DFT results

Sr$_{2}$CdS$_{3}$ in Immm was studied in TM (remark: doubtful), where its hole effective mass (harmonic mean over directions) equals 0.690 m_e.

BSe (boron monoselenide) in Fm$\bar{3}$m was studied in DFT-HSE06, where its D(E) averaged from about 0.2 eV below to about 0.2 eV above E$_{F}$ equals 0.224 states/eV per atom and its avg. Fermi velocity v$_{F}$ equals 16.82 10⁵ m/s.

Within DFT-HSE06, Sc$_{2}$YN$_{3}$ in P2$_{1}$/m (remark: doubtful: it includes the strain energy of another functional's geometry) is found to have an E$_{f}$ of -2.00 eV/atom.

ZrIr$_{2}$Zn in P4/mmm was studied in SevenNet-0 (machine-learned potential), where its minimum optical phonon frequency ω$_{min}$ at the Γ point (imaginary modes negative) equals 79.47 cm^-1.

Ba$_{2}$RuZnO$_{6}$ in Fm$\bar{3}$m (uniaxial strain ε = -2% along [111]) was studied in DFT (LDA) (remark: not the ground state), where its D(E) averaged from about 0.2 eV below to about 0.2 eV above E$_{F}$ equals 0.603 states/eV per atom, its electron spin polarization in an energy window around E$_{F}$ equals 62.13 % and its largest on-site spin moment equals 1.040 μ_B.

Within DFT-r2SCAN, Mn2CoIn in F-43m (remark: not the ground state) is found to have a net spin moment of 2.10 μ_B/atom. Experiment gives it a saturation moment per atom of 0.475 μB (polycrystal, 5 K, SQUID).

Within optB86b-vdW, Mo$_{3}$SSe$_{4}$Te in Cm is found to have a calculated electronic band gap of 0.81 eV.

Sn$_{2}$HfF$_{8}$ in C2/m was studied in rVV10, where its atomic volume equals 17.1 A^3/atom.

Within DFT-PBEsol, Ac$_{2}$SeSBr$_{2}$ in P$\bar{4}$m2 (under biaxial strain of +1.5% in the (001) plane) is found to have a minimum optical phonon frequency ω$_{min}$ at the Γ point (imaginary modes negative) of 52.77 cm^-1, an orientationally averaged electronic relative permittivity ε$_{r}$,∞ of 5.162, a direction-averaged n(0) of 2.272 and a n$_{e}$ − n$_{o}$ of -0.124.

Sr$_{2}$CoZnO$_{2}$Se$_{2}$ in P3m1 (uniaxial strain ε = -1% along [11$\bar{2}$0]) was studied in DFT-r2SCAN (remark: not the ground state), where its minimum optical phonon frequency ω$_{min}$ at the Γ point (imaginary modes negative) equals 57.43 cm^-1.

Within DFT (LDA), HfPtS4 in P-3m1 (-1% biaxial strain in the (0001) plane) (remark: without LO-TO splitting) is found to have a highest-frequency Γ mode without LO–TO splitting of 346 cm^-1.

Within MACE-MPA-0 (machine-learned potential), AgCuZnSnTe$_{4}$ in I$\bar{4}$ is found to have a bulk elastic modulus of 40 GPa.